Calculations on alpha-BiB3O6 [C2] with r2SCAN, at 300 K with vibrations yield a volume of 11.6 Å³ per atom. In experiments on it, the volume is 11.13 Å³/atom (diffraction). Calculations on β′-ZnCu with DFT-LDA yield a volume of 11.8 Å³ per atom. Measurements on it find a volume of 12.77 Å³/atom (diffraction). Calculations on orthorhombic Rb3Ti3O20P5 [Pca21] with rVV10 yield a volume of 14.1 Å³ per atom. Calculations on rock-salt MnO [Fm-3m] with SCAN yield a volume of 10.7 Å³ per atom. When it is measured, the volume is 10.97 Å³/atom (diffraction). Calculations on cubic BP with r2SCAN meta-GGA yield a volume of 11.7 Å³ per atom. As measured, it has a volume of 11.68 Å³/atom (diffraction). Calculations on alpha-Cs3Sb2Cl9 [P321] with HSE06+D3 yield a volume of 32.0 Å³ per atom. In the lab, it shows a volume of 33.68 Å³/atom (diffraction). With DFT (PBE), we obtain for alpha-CdSO4 a volume of 13.1 Å³ per atom. Experiment gives it a volume of 12.12 Å³/atom (diffraction). Calculations on orthorhombic AgCs2F4 [Cmce] with revTPSS yield a volume of 21.8 Å³ per atom. As measured, AgCs2F4 (I4/mmm) has a volume of 21.27 Å³/atom (diffraction).